{"formula": "Cd2Be2STe3", "sg": "P3m1", "xc": "SCAN", "cell volume per atom [A^3/atom]": 26.2}
{"formula": "AuSnBi", "sg": "F-43m", "xc": "TM", "computed bandgap energy [eV]": 0.00}
{"formula": "NiO", "sg": "R-3m", "xc": "SevenNet-l3i5 (machine-learned potential)", "cell volume per atom [A^3/atom]": 9.4, "measured": "NiO (Fm-3m): volume = 9.08 Å³/atom (diffraction)"}
{"formula": "InCu2Sn4", "sg": "R-3m", "xc": "HSE12", "cell volume per atom [A^3/atom]": 23.1}